{"compound": "α-MoO3", "system": "using the r2SCAN-rVV10 relaxed structure", "method": "RPA", "energy of formation [eV/atom]": -1.9, "experiment": "formation enthalpy = -755 kJ/mol (298 K)"}
{"compound": "otavite (CdCO3)", "space_group": "R-3c", "method": "PBE+D3, Reuss's bound, as under hydrostatic pressure", "bulk modulus [GPa]": 91, "experiment": "bulk modulus = 98 GPa (powder, 295 K, X-ray P-V data to 7.3 GPa)"}
{"compound": "Magnéli phase Ti4O7", "method": "vdW-DF2", "spin moment of Ti [μB]": 0.32}
{"compound": "chromite (Cr2FeO4)", "method": "vdW-DF3-opt2", "lattice constant a [Å]": 8.312, "experiment": "a = 8.377 Å (spinel)"}
{"compound": "Ba3Bi2TeO9", "space_group": "P-3c1", "method": "revTPSS", "energy of formation [eV/atom]": -2.0}
{"compound": "9R-RuBaO3", "method": "r2SCAN+D3", "net moment [μB/atom]": 0.1, "experiment": "RuBaO3 (3C cubic perovskite, Pm-3m): saturation moment per atom = 0.16 μB"}
{"compound": "Cd2EuP2", "space_group": "P-3m1", "method": "LAK", "net moment [μB/atom]": 1.4, "experiment": "saturation moment per atom = 1.38 μB (trigonal CaAl2Si2-type, 1.8 K, magnetometry)"}
{"compound": "CsCl-type TlBr", "method": "PBE+D3", "remark": "D3 may have made this false", "lattice constant a [Å]": 4.086, "experiment": "a = 3.99 Å (CsCl type)"}
{"compound": "rock-salt ThN", "method": "PBEsol", "volume [Å³/atom]": 17, "experiment": "volume = 17.07 Å³/atom (diffraction)"}
{"compound": "rock-salt SrSe", "method": "optB86b-vdW", "remark": "without LO-TO splitting", "top optical phonon [cm-1]": 138, "experiment": "zone-centre TO phonon = 141 cm⁻¹"}
{"compound": "wulfenite (MoPbO4)", "method": "BEEF-vdW", "remark": "without LO-TO splitting", "top optical phonon [cm-1]": 848, "experiment": "highest zone-centre phonon = 876 cm⁻¹ (tetragonal wulfenite, powder, Raman spectroscopy)"}
{"compound": "AlTa4C3", "space_group": "P63/mmc", "method": "r²SCAN", "cohesive energy [eV per atom]": 7.94}
{"compound": "lawrencite (FeCl2)", "space_group": "R-3m", "system": "on the r2SCAN+U+rVV10 structure", "method": "HSE06", "remark": "on the structure from r²SCAN+U+rVV10, of the electrons alone, at long wavelengths", "refractive index": 1.83, "birefringence": 0.197, "experiment": "refractive index = 1.567 (lawrencite, at 589 nm, hexagonal crystal)"}
{"compound": "α-WB", "space_group": "I41/amd", "method": "AM05", "volume [Å³/atom]": 10, "experiment": "volume = 10.27 Å³/atom (diffraction)"}
{"compound": "1T-SnS2", "system": "using the r2SCAN-rVV10 relaxed structure", "method": "r2SCANh", "calculated least direct gap [eV]": 2.78, "experiment": "smallest direct gap = 2.88 eV (optical measurement)"}
{"compound": "Nd2Te3", "space_group": "Pnma", "method": "vdW-DF3-opt2", "volume [Å³/atom]": 32, "experiment": "volume = 31.72 Å³/atom (153 K, diffraction)"}
{"compound": "Tl2TeI6", "space_group": "P21/c", "method": "HSE06+D3", "volume [Å³/atom]": 38, "experiment": "volume = 40.12 Å³/atom (diffraction)"}
{"compound": "NaCl-type NaI", "method": "r2SCAN0", "isotropic shear modulus [GPa]": 10.0, "isotropic Young's modulus [GPa]": 25.1, "isotropic Poisson's ratio": 0.253, "elastic constant C11 [GPa]": 35.0, "elastic constant C12 [GPa]": 7.9, "elastic constant C13 [GPa]": 7.9, "experiment": "shear modulus = 8.4 GPa, Young's modulus = 22 GPa, Poisson's ratio = 0.27 (cubic, polycrystal, 293 K), C11 = 30.35 GPa (NaCl type, single crystal, 298 K, adiabatic), C12 = 9 GPa (single crystal)"}
{"compound": "perovskite TiYO3", "method": "r²SCAN", "energy of formation [eV/atom]": -3.5}
{"compound": "BaB6", "space_group": "Pm-3m", "method": "r2SCAN+rVV10", "volume [Å³/atom]": 11, "experiment": "volume = 11.11 Å³/atom (diffraction)"}
{"compound": "KY(TeO3)2", "space_group": "Pnma", "system": "on the r2SCAN structure", "method": "evGW0", "calculated least direct gap [eV]": 5.55}
{"compound": "Nb6K4O17", "space_group": "Pna21", "method": "MS2", "remark": "without LO-TO splitting", "top optical phonon [cm-1]": 914}
{"compound": "Cd2Re2O7", "space_group": "Fd-3m", "method": "revPBE", "longitudinal speed of sound [km/s]": 5.49, "transverse speed of sound [km/s]": 2.95, "Debye temperature [K]": 419, "experiment": "Debye temperature = 458 K"}
{"compound": "SbF3", "space_group": "Ama2", "method": "LAK", "energy of formation [eV/atom]": -2.6, "experiment": "formation enthalpy = -915.5 kJ/mol, or -2.372 eV/atom (orthorhombic, 298 K)"}